{"formula": "silver(I) tungstate", "sg": "Pnn2", "case": "structure relaxed at the r²SCAN level", "observed": "optical gap = 3.22 eV (at an unstated temperature, on a commercial sample)", "xc": "PBE0", "computed Eg (direct) [eV]": 3.66}
{"formula": "orthorhombic strontium hydride", "xc": "HSEsol", "computed Eg (direct) [eV]": 4.77}
{"formula": "La₃LuSe₆", "sg": "Pnnm", "observed": "band gap = 1.26 eV (powder, diffuse reflectance)", "xc": "BEEF-vdW", "computed Eg (direct) [eV]": 0.67}
{"formula": "chalcopyrite CdGeAs2", "sg": "I-42d", "case": "on the r2SCAN+rVV10 structure", "observed": "band gap = 0.53 eV (chalcopyrite, 298 K)", "xc": "TASK", "computed Eg (direct) [eV]": 0.60}
{"formula": "Cs₂Hg₃S₄", "sg": "Ibam", "case": "geometry from r2SCAN plus rVV10 nonlocal correlation", "observed": "optical gap = 2.8 eV (roughly, at an unstated temperature)", "xc": "G0W0 from r2SCAN", "computed Eg (direct) [eV]": 3.30}
{"formula": "spinel cadmium chromite", "sg": "Fd3̄m", "xc": "HSE06+D3", "computed Eg (direct) [eV]": 4.35}
{"formula": "alpha-vanadium(V) oxide", "observed": "smallest direct gap = 2.3 eV (powder, diffuse reflectance)", "xc": "r2SCANh", "computed Eg (direct) [eV]": 3.45}
{"formula": "mohite (dicopper tin trisulfide)", "case": "structure relaxed at the r²SCAN level", "xc": "HSE06 with spin-orbit coupling", "computed Eg (direct) [eV]": 0.57}